Calculated properties

monoclinic Sr-Zn-Al compound Sr3Zn2Al4 (space group C2/m) by r²SCAN => ⟨V_Bader⟩(Sr) 20.6 Å³, ⟨V_Bader⟩(Zn) 28.1 Å³, ⟨V_Bader⟩(Al) 28.5 Å³
monoclinic BaO8P2Si (space group C2/m) by r²SCAN => dE_g/dP 68.0 meV/GPa, theoretical volumetric deformation potential of the energy gap -5.28 eV, theoretical derivative of the smallest direct gap with respect to ln V -5.45 eV, bulk modulus 77.6 GPa
monoclinic lithium strontium ruthenium oxide LiSrRu2O8 (space group C2/m) by r²SCAN => Ru–O nearest-neighbor distance 1.71 Å, Li–O nearest-neighbor distance 2.02 Å, Sr–O nearest-neighbor distance 2.53 Å
BiHfNbO6 (space group P42nm) by r2SCAN shifted to the HSE06 gap => direct-transition absorption onset at α = 1 × 10⁴ cm⁻¹ 3.62 eV, theoretical absorption onset energy minus bandgap 0.15 eV, direct-transition absorption onset at α = 10 × 10⁴ cm⁻¹ 3.72 eV, α at 589 nm (direct transitions only) 0.00 per μm, ideal solar cell efficiency for a 0.5 μm thick absorber with direct absorption only 0.9 %
FeV2Se4 (space group C2/m) by r²SCAN => average Fe Bader charge 1.02 e, average V Bader charge 1.34 e, average Se Bader charge -0.92 e
1T-S2Zr by r2SCAN + spin-orbit coupling => r2SCAN band gap with spin-orbit coupling 1.18 eV [experiment: band gap = 1.68 eV (C6, indirect)]
tetragonal palladium aluminum phosphide Pd5AlP (space group P4/mmm) by r²SCAN => CIE 1976 lightness 84, color coordinate a* -3, CIELAB yellow-blue coordinate b* 2, C*_ab 4
tetragonal C10H16N8O3 (space group I4_1) by r2SCAN+rVV10 => electron effective mass for density of states calculations 12 m_e, effective DOS N_c (T = 300 K) 1.1e+21 per cm³, energy offset of the second conduction band from the first 0.00 eV, m_h 12 m_e, hole DOS effective mass 6.5 m_e, hole effective density of states (Nv) at 300 K 4.1e+20 per cm³
orthorhombic O4SSr (space group Pnma) by r2SCAN shifted to the HSE06 gap => a-axis refractive index at 589 nm 1.63, refractive index at 589 nm for light polarized along b 1.62, refractive index along the c axis at 589 nm 1.61 [experiment: refractive index = 1.622 (celestine), refractive index = 1.62 (celestite, at 589 nm, birefringent)]
rhombohedral platinum zinc boride Pt3ZnB (space group R-3m) by r²SCAN => imaginary part of the interband dielectric function at 0.5 eV 66, imaginary part of the interband dielectric function at 0.75 eV 62, imaginary part of the interband dielectric function at 1 eV 32, imaginary part of the interband dielectric function at 1.25 eV 26, imaginary part of the interband dielectric function at 1.5 eV 26, imaginary part of the interband dielectric function at 2 eV 24
tetragonal titanium aluminum boride Ti2AlB2 (space group P4/mbm) by r²SCAN => average Ti Bader charge 1.36 e, average Al Bader charge 1.31 e, average B Bader charge -2.01 e
PdPt3Sb8 (space group R-3) by r²SCAN => imaginary part of the interband dielectric function at 3 eV 26, imaginary part of the interband dielectric function at 5 eV 7.8
Ti4MnFe3 (space group P4/mmm) by r²SCAN => average Ti Bader charge 1.26 e, average Mn Bader charge -1.13 e, average Fe Bader charge -1.31 e
Mg2RhAl6 (space group P-3m1) by r²SCAN => Drude plasma energy ħΩ_p 4.84 eV, root-mean-square Fermi velocity 7.13 ×10⁵ m/s, ρλ 16.1 ×10⁻¹⁶ Ω m², smallest intraband plasma frequency 4.21 eV, highest plasma frequency ω_p in any direction 5.12 eV, ρλ along the most favorable axis 14.5 ×10⁻¹⁶ Ω m²
tetragonal Sr-Mn-Bi compound SrMnBi2 (space group I4/mmm) by r2SCAN+rVV10 => highest spin moment in any atom-centred sphere 4.27 μB [experiment: ordered moment = 3.75 μB (for Mn, at 10 K, by neutron diffraction, on a single crystal)]
ScRhGaAl4 (space group P4/mmm) by r²SCAN => unsigned quadrupole coupling constant (QCC) of Al 14.5 MHz, highest nuclear quadrupole resonance frequency of aluminum 4.03 MHz
tetragonal Co-Pd-Al compound CoPdAl2 (space group P4/mmm) by r²SCAN => ΔE_f -0.72 eV/atom
tetragonal Ti-Nb-Ir compound Ti4NbIr5 (space group P4/mmm) by r²SCAN => imaginary part of the interband dielectric function at 0.5 eV 89, imaginary part of the interband dielectric function at 0.75 eV 29, imaginary part of the interband dielectric function at 1 eV 20, imaginary part of the interband dielectric function at 1.25 eV 19, imaginary part of the interband dielectric function at 1.5 eV 20, imaginary part of the interband dielectric function at 2 eV 29
Bi2TiO5 (space group Cmc21) by r²SCAN => incompressibility 40 GPa
rhombohedral yttrium hafnium nitride Y5Hf3N8 (space group R-3m) by r²SCAN => imaginary part of the interband dielectric function at 0.5 eV 9.3, imaginary part of the interband dielectric function at 0.75 eV 2.5, imaginary part of the interband dielectric function at 1 eV 1.3, imaginary part of the interband dielectric function at 1.25 eV 0.79, imaginary part of the interband dielectric function at 1.5 eV 0.54, imaginary part of the interband dielectric function at 2 eV 0.28
triclinic Ta-Nb-W compound Ta4Nb5W2 (space group P-1) by r²SCAN => 5d orbital population per Ta atom (occupied states) 4.0, occupied Ta 5d band centre relative to E_F -1.82 eV, 4d orbital population per Nb atom (occupied states) 4.3, occupied Nb 4d band centre relative to E_F -1.74 eV, 5d orbital population per W atom (occupied states) 4.9, occupied W 5d band centre relative to E_F -2.04 eV
monoclinic La-Ni-Cu compound La3Ni2Cu4 (space group C2/m) by r²SCAN => ΔE_f -0.21 eV/atom
monoclinic W-Rh-Pt compound W2Rh4Pt3 (space group C2/m) by r²SCAN => intensity reflection coefficient at 450 nm 66 %, intensity reflection coefficient at 550 nm 67 %, intensity reflection coefficient at 633 nm 68 %, intensity reflection coefficient at 650 nm 68 %
tetragonal BaCo4O12Sb2 (space group I4/m) by r2SCAN+U => net spin moment 0.00 Bohr magnetons per atom
rhombohedral Ni-Pt-Ag compound NiPt2Ag (space group R-3m) by r²SCAN => abs(m_spin) on Ni (SOC) 1.09 μB, abs(m_spin) on Pt (SOC) 0.17 μB, total spin magnetization with SOC 1.34 μB per formula unit
tetragonal FLaO by r²SCAN => La–O nearest-neighbor distance 2.39 Å, La–F nearest-neighbor distance 2.63 Å
orthorhombic lithium technetium hydride Li3TcH6 (space group Pnnm) by r²SCAN => intensity reflection coefficient at 450 nm 19 %, intensity reflection coefficient at 550 nm 24 %, intensity reflection coefficient at 633 nm 31 %, intensity reflection coefficient at 650 nm 33 %
tetragonal copper oxide CuO (space group I4/m) by r2SCAN+U => 3d orbital population per Cu atom (occupied states) 9.2, centroid of the occupied Cu 3d PDOS (E_VBM = 0) -3.74 eV, 2p orbital population per O atom (occupied states) 5.2, centroid of the occupied O 2p PDOS (E_VBM = 0) -3.57 eV
cubic Nb-Au-Zn compound Nb3AuZn (space group P2_13) by r²SCAN => CIE 1976 lightness 83, color coordinate a* 0.00, CIELAB yellow-blue coordinate b* 2, C*_ab 2
KTi3F9 (space group C2) by r2SCAN+U => atomic volume 15.5 Å³ per atom
orthorhombic calcium zinc antimonide Ca2ZnSb2 (space group Ibam) by r2SCAN+rVV10 => shear elastic modulus 23.3 GPa, Young's modulus of elasticity 59.9 GPa, Poisson ratio (ν) 0.28, density ρ 4.63 g/cm3, bulk modulus 46.2 GPa, universal anisotropy index (5G_V/G_R + K_V/K_R − 6) 0.15
Cu2CdB2O6 (space group P21/c) by r²SCAN => distance to the convex hull 31 meV atom⁻¹, crystal binding energy relative to isolated atoms 5.17 eV/atom, density ρ 4.88 g/cm3